First-principles data

Crystal, Symmetry, Case, Functional, Remark, Result, measured
Al2NiCo, Cm, -, MACE-MPA-0 (machine-learned potential), -, mean atomic volume 12 Å³ per atom, -
sinoite (disilicon dinitride oxide), -, -4.5% biaxial strain in the (010) plane, r²SCAN, without LO-TO splitting, maximum zone-center phonon frequency (no LO-TO splitting) 1128 1/cm, -
W2Ta2CN3, Pm, -, GGA-PBEsol, -, electronic density of states near the Fermi level (within about 0.2 eV) 0.248 states/eV per atom; shear modulus (VRH average) 249.6 GPa; VRH-averaged elastic modulus E 614.8 GPa; Poisson's ratio from the Hill-averaged bulk and shear moduli 0.231; aggregate compressional wave velocity V_P 6.761 km s⁻¹; v_t (polycrystal) 3.997 km s⁻¹, -
CaLi4N2, I41/amd, -, GGA-PBEsol, -, Debye temperature from elastic constants 634.6 K, -
tetragonal yttrium niobate, -, -, DFT-LDA, -, computed band gap E_g 3.8 eV, "YNbO4 (monoclinic fergusonite, C2/c): band gap 4.55 eV (powder, UV-vis diffuse reflectance)"
CdPb2O2I2, C2/m, -, DFT-LDA, -, mean atomic volume 24 Å³ per atom, -
CoNiGeSi3, R3m, -, GGA-PBEsol, without LO-TO splitting, maximum zone-center phonon frequency (no LO-TO splitting) 374 1/cm, -
PrMn2GeSi, I4mm, -, GGA-PBEsol, -, formation enthalpy -0.5 eV per atom, -